Calculated properties

- cubic Cs3 F1 O4 S1 in P-43m, fluorine-site selenium (SeF), 1 in 4: LDA (remark: doubtful: it includes the strain energy of another functional's geometry) substitution energy 6.35 eV
- ordered In$_{0.5}$Ga$_{0.5}$Se$_{0.5}$Te$_{0.5}$, indium-site cadmium (CdIn) in a sheet, 1 in 9: PBEsol (remark: doubtful) work function 4.94 eV
- tetragonal Ag1 Cu6 Pt1 in P4/mmm, neutral copper vacancy (VCu) (next to 4 Ag and 8 Cu), 32-atom cell, from the pure elements: MS0 (remark: doubtful: it includes the strain energy of another functional's geometry) formation energy 0.89 eV
- (1 0 1)-oriented tetragonal Al1 Au1 S2 surface in P4$_2$/m, 8.3 Å film: r2SCAN electron affinity 3.70 eV
- (1 0 0)-oriented tetragonal Co1 Cu2 Zr1 surface in I4/mmm, 5.4 Å film: LDA density of states within about 0.2 eV of the Fermi level 1.103 states/eV per atom, spin polarisation near the Fermi level -53.05 %, largest spin moment on one atom 0.953 μB
- monoclinic B4 Mg11 N12 Sc1 in Cm, far pair: LDA (remark: doubtful: it includes the strain energy of another functional's geometry) interaction energy of the pair (negative for attraction) -0.064 eV
- fluorite-type PtIn$_2$: PET-OMat-S (machine-learned potential) volume 22.5 Å³ per atom [expt.: volume 21.37 Å³/atom (diffraction)]
- Ti4Ru5Al in P4/mmm: SevenNet-0 (machine-learned potential) formation energy -0.81 eV per atom
- (11-20)-oriented rhombohedral ordered InP$_{0.25}$As$_{0.75}$ surface in R-3m, 9.9 Å film: r2SCAN surface energy 0.61 J/m²
- cubic Cu1 Ga1 Zr1 in F-43m, neutral copper vacancy (VCu), 48-atom cell, from the pure elements: PBEsol formation energy 1.31 eV
- monoclinic Br1 C3 Cl5 Y6 in Cm: HSE06+D3 volume 22.4 Å³ per atom
- PbSn3S4 in Pm: r2SCAN+rVV10 lattice constant a 6.224 Å, lattice constant b 4.065 Å, lattice constant c 8.328 Å
- Ni3 Rh2, (0001)-oriented slab, about 10 Å thick ({111} on the underlying cubic axes), with Co for the outermost Ni: HSE06 calculated band gap 0.00 eV
- tetragonal ordered Mg$_{0.5}$Zn$_{0.5}$S in P-4m2, magnesium-site gallium (GaMg), 1 in 8: LDA net spin moment of the cell 0.926 μB, largest spin moment on one atom 0.346 μB
- orthorhombic Ag14 Ga1 Sn1 in Amm2, neutral silver interstitial (Ag$_\text{i}$), 32-atom cell, from the pure elements: r2SCAN+D3(BJ)-ATM (remark: doubtful: it includes the strain energy of another functional's geometry) formation energy 1.64 eV
- trigonal Ag3 Au1 In1 Ni6 Sn1 in P3m1: LAK density of states within about 0.4 eV of the Fermi level 0.915 states/eV per atom
- orthorhombic copper indium sulfide (CuInS$_2$) in Pna2$_1$, (0 1 0) surface plane, 15.5 Å film: PBEsol ionization potential 5.06 eV [expt.: CuInS2 (I-42d): ionisation energy 5.05 eV]
- MnCu4In in P63mc, (10-10) surface, 8.4 Å film: PBEsol mean distance to the nearest neighbour 2.505 Å, distance between the film's outermost nuclei 7.113 Å, shortest distance between two atoms 2.344 Å
- cubic Mg7 Sc1 in Fm-3m, scandium-site yttrium (YSc), 1 in 8: r2SCAN density of states within about 0.4 eV of the Fermi level 0.687 states/eV per atom
- monoclinic Ag3 Cd1 Hg2 P3 S12 in C2: r2SCAN mean distance from Hg to its 4 nearest neighbours 2.574 Å, mean distance from Cd to its 4 nearest neighbours 2.551 Å
- orthorhombic In1 Ni2 Zr2 in Cmmm: PBEsol formation energy -0.52 eV per atom
- orthorhombic astatine (At) in Cmce, nanosheet, 1 layer: MGGAC ionization potential 6.13 eV
- trigonal tin dioxide (SnO$_2$) in P-3m1, nanosheet, 3 layers: r2SCAN mean electron effective mass 0.29 electron masses
- tetragonal Ru1 Sc2 Zn4 in P4/nmm, scandium-site yttrium (YSc) (10-fold site), 1 in 8: MACE-MPA-0 (machine-learned potential) substitution energy 0.70 eV